Computed values

* neptunium nitride (P63mc, No. 186): HSE06 (remark: doubtful) calculated band gap 0.61 eV [experimental value: NpN (phase not stated): band gap = 0 eV (metallic, no gap)]
* NaCs2NF6 (Fm-3m, No. 225): LDA E_f -1.81 eV/atom
* AgBaPO4 (P-42c, No. 112): LDA hole effective mass (harmonic mean over directions) 1.949 m₀
* W2PtAl3 (R-3m), on the lattice of Ta2PtAl3: PBEsol electronic DOS in a window of about ±0.2 eV centered on the Fermi energy 0.479 states/eV per atom
* ruthenium dinitride (Pnnm, No. 58): LDA (remark: doubtful: it includes the strain energy of another functional's geometry) E_f -0.39 eV/atom
* CrRbTe2 (C2/c, No. 15): PET-OMat-S (machine-learned potential) compression modulus 10 GPa
* Bi3As5Te6 (Pm, No. 6), +1% equibiaxial strain in (001): HSE06 calculated band gap 0.00 eV
* Mn5B3 (I4/mcm, No. 140): PBEsol volume per atom 8.6 Å³ per atom
* PbCaSrBaSe4 (P-1, No. 2), P-1-type ordering: PBEsol (remark: doubtful: it relaxed to a cell whose proportions differ from the given one's by over 8%) conduction-band effective mass 0.43 m₀
* MgAl10O16 (R3m), +0.8% uniaxial strain along [1-100]: PET-OMAD-S (machine-learned potential) volume per atom 9.4 Å³ per atom
* Cu4Ni3Co (Cmm2, No. 35): optB88-vdW calculated band gap 0.00 eV
* CdZn3O4 (R-3m): r2SCAN unit cell dimension a 3.094 angstrom, length of lattice vector c 30.64 angstrom, mass density 7.305 g/cm3, mean nearest-neighbour (NN) spacing 2.172 angstrom
* tungsten diselenide (P-6m2, No. 187), external pressure of 4 GPa: r²SCAN+D3(BJ) volume per atom 20.7 Å³ per atom [experimental value: WSe2 (P63/mmc) at ambient pressure: volume = 20.15 Å³/atom (diffraction)]
* Sn6Cu3Pd2Co (P3m1, No. 156): MACE-MPA-0 (machine-learned potential) elastic tensor component C44 41.23 GPa, VRH Poisson's ratio 0.352, polycrystalline longitudinal sound velocity 3.818 km s⁻¹, vt (polycrystal) 1.824 km s⁻¹, ΘD (elastic) 227.3 K
* In5AlP2As4 (P4mm): HSE06 (remark: doubtful: it includes the strain energy of another functional's geometry) E_f -0.08 eV/atom
* C7H4Br2O (P21, No. 4), lattice parameters set to C7H4Cl2O values: r²SCAN+D3(BJ) calculated band gap 2.44 eV